First-principles data

trigonal Ge2SbAsTe5 in P3m1 (-1.5% biaxial strain in the (0001) plane) was studied in HSE06@PBE, where its calculated direct band gap equals 0.422 eV.
monoclinic Zn3P2O8 in C2/c (+2.4% uniaxial strain along [001]) was studied in DFT (PBE), where its calculated direct band gap equals 3.403 eV.
trigonal GaAlN2 (gallium aluminum nitride) in P3m1 (+0.8% biaxial strain in the (0001) plane) was studied in GW (G0W0@PBE), where its calculated direct band gap equals 4.107 eV.
orthorhombic Au2Cs2I3Cl3 in Fmm2 was studied in HSE06@PBE, where its calculated direct band gap equals 1.007 eV.
Within HSE06@PBE, tetragonal Cd2MgMoO6 (cadmium magnesium molybdenum oxide) in I4/m is found to have a calculated direct band gap of 3.173 eV.
Experimentally, Ga2AlN3 (alloy, P63mc) has a band gap of 4.09 eV (film, photoluminescence peak). Within HSE06@PBE, orthorhombic Ga2AlN3 (gallium aluminum nitride) in Imm2 (+1% uniaxial strain along [010]) is found to have a calculated direct band gap of 3.749 eV.
monoclinic Hg2Pb6S3Se5 in Pm was studied in HSE06@PBE, where its calculated direct band gap equals 1.432 eV.
Within hybrid DFT (HSE06), orthorhombic LuAlZrO5 (lutetium aluminum zirconium oxide) in Amm2 (at 6 GPa) is found to have a calculated direct band gap of 5.401 eV.